Simulation summary

Compound; Space group; Case; Functional; Result; experimental value
Ru₃Ir; P6̄m2, #187; -; r2SCAN; "a-axis length 2.711 angstrom; length of lattice vector c 8.586 angstrom"; -
ordered Sn₀.₂₅Si₀.₇₅; P3m1, #156; germanium dopant on a silicon site (Ge_{Si}) (site 3 of 9), 1 out of 27; r2SCAN; "a-axis length 4.031 angstrom; length of lattice vector c 20.10 angstrom; average nearest-neighbor distance at the 4-coordinate dopant site 2.521 angstrom; volume change per atom 0.282 %"; -
ZrSSe; P3m1, #156; -; r2SCAN+D3(BJ); "a-axis length 3.728 angstrom; length of lattice vector c 30.06 angstrom"; -
potassium niobate; Pm, #6; rhenium dopant on a niobium site (Re_{Nb}), 1 out of 6; PBEsol; "a-axis length 3.973 angstrom; unit-cell parameter b 3.965 angstrom; length of lattice vector c 3.972 angstrom; average nearest-neighbor distance at the 6-coordinate dopant site 1.923 angstrom; volume change per atom -2.367 %"; -
Ba₃In₂O₆; I4/mmm, #139; -; r2SCAN; "a-axis length 4.207 angstrom; length of lattice vector c 21.65 angstrom; D_calc 6.392 g cm⁻³; avg. NN distance rNN 2.255 angstrom; mean interatomic distance between indium and its 5 nearest neighbouring atoms 2.130 angstrom"; a = 4.192, c = 21.689 Å (diffraction)
MnSeTe; P3m1, #156; -; rVV10; "a-axis length 3.755 angstrom; length of lattice vector c 5.892 angstrom; D_calc 6.036 g cm⁻³; avg. NN distance rNN 2.592 angstrom; average layer-to-layer distance 5.892 angstrom"; -
In₅Al₂P₇; P1, #1; germanium dopant on an indium site (Ge_{In}) (site 2 of 5), 1 out of 10; r2SCAN; "a-axis length 4.082 angstrom; unit-cell parameter b 7.066 angstrom; length of lattice vector c 12.20 angstrom; average nearest-neighbor distance at the 4-coordinate dopant site 2.434 angstrom; volume change per atom -0.703 %"; -
CoPt2Cu4; Immm; -; PBEsol; "a-axis length 2.671 angstrom; unit-cell parameter b 3.589 angstrom; length of lattice vector c 18.16 angstrom; D_calc 13.42 g cm⁻³; avg. NN distance rNN 2.525 angstrom; mean interatomic distance between platinum and its 12 nearest neighbouring atoms 2.616 angstrom"; -
Hf₃RhCo₂; P4/mmm, #123; -; PBEsol; "a-axis length 3.136 angstrom; length of lattice vector c 9.563 angstrom"; -
LaAuSb; P6₃/mmc, #194; tin dopant on an antimony site (Sn_{Sb}), 1 out of 12; r2SCAN; "a-axis length 4.675 angstrom; length of lattice vector c 17.19 angstrom; average nearest-neighbor distance at the 3-coordinate dopant site 2.756 angstrom; volume change per atom -0.105 %"; -
ordered In₀.₇₅Al₀.₂₅As; P4̄m2, #115; tin dopant on an indium site (Sn_{In}) (site 1 of 2), 1 out of 12; r2SCAN; "a-axis length 4.254 angstrom; length of lattice vector c 12.04 angstrom; average nearest-neighbor distance at the 4-coordinate dopant site 2.679 angstrom; volume change per atom 1.045 %"; -
YbNi₂Si₂; I4/mmm, #139; silver dopant on a nickel site (Ag_{Ni}), 1 out of 10; r2SCAN; "a-axis length 3.955 angstrom; length of lattice vector c 9.602 angstrom; average nearest-neighbor distance at the 4-coordinate dopant site 2.456 angstrom; volume change per atom 2.454 %"; -
W₉Mo₂Si₁₆; C2, #5; pair arrangement: intermediate; r2SCAN; "a-axis length 14.00 angstrom; unit-cell parameter b 8.089 angstrom; length of lattice vector c 8.118 angstrom; closest separation of the Mo atom pair 2.836 angstrom"; -
thortveitite-type scandium pyrogermanate; -; -; PBEsol; "a-axis length 6.515 angstrom; unit-cell parameter b 8.714 angstrom; length of lattice vector c 4.929 angstrom"; -
WNi₁₂Zn₃; P4/mmm, #123; -; r2SCAN; "a-axis length 3.555 angstrom; length of lattice vector c 14.12 angstrom"; -
In2AuCoSb2; -; (11-20) film, about 9 Å thick (on the ordered crystal's own axes); PBEsol; "a-axis length 7.704 angstrom; unit-cell parameter b 8.073 angstrom; avg. NN distance rNN 2.591 angstrom; z_max − z_min of the atomic positions 6.934 angstrom"; -
DyAu₂Al₂; P4/nmm, #129; -; PBEsol; "a-axis length 4.310 angstrom; length of lattice vector c 10.44 angstrom; D_calc 10.45 g cm⁻³; avg. NN distance rNN 2.663 angstrom; min. internuclear distance 2.455 angstrom"; -
Cd5HgS4Te2; P1; -; HSE06; "a-axis length 4.324 angstrom; unit-cell parameter b 7.504 angstrom; length of lattice vector c 11.43 angstrom"; -
GaAl5P4As2; Cm; Sb substituting for P (site 4 of 4), 1 in 12; r2SCAN; "a-axis length 14.61 angstrom; unit-cell parameter b 3.935 angstrom; length of lattice vector c 9.396 angstrom; average nearest-neighbor distance at the 4-coordinate dopant site 2.586 angstrom; volume change per atom 2.085 %"; -
La₃IrO₇; Cmcm, #63; platinum dopant on an iridium site (Pt_{Ir}), 1 out of 4; r2SCAN; "a-axis length 11.26 angstrom; unit-cell parameter b 7.463 angstrom; length of lattice vector c 7.607 angstrom; average nearest-neighbor distance at the 6-coordinate dopant site 2.046 angstrom; volume change per atom 0.120 %"; -
bilayer nickelate La326; -; sulfur dopant on an oxygen site (S_{O}) (4-fold site), 1 out of 18; r2SCAN; "a-axis length 4.031 angstrom; length of lattice vector c 19.49 angstrom; average nearest-neighbor distance at the 4-coordinate dopant site 2.620 angstrom; volume change per atom 4.797 %"; -
Fe₁₂CoGe₃; Pm3̄m, #221; silicon dopant on a germanium site (Si_{Ge}), 1 out of 6; PBEsol; "a-axis length 5.614 angstrom; average nearest-neighbor distance at the 8-coordinate dopant site 2.404 angstrom; volume change per atom -0.679 %"; -
KBiSSe; Cm, #8; -; PBEsol; "a-axis length 14.43 angstrom; unit-cell parameter b 8.328 angstrom; length of lattice vector c 8.907 angstrom; D_calc 5.296 g cm⁻³; avg. NN distance rNN 2.943 angstrom; β (conventional cell) 122.7 deg"; -
Mg₇ReP₄N₁₂; P1, #1; pair arrangement: intermediate; HSE06; "a-axis length 7.334 angstrom; unit-cell parameter b 7.334 angstrom; length of lattice vector c 9.827 angstrom; closest separation of the Re atom pair 2.217 angstrom"; -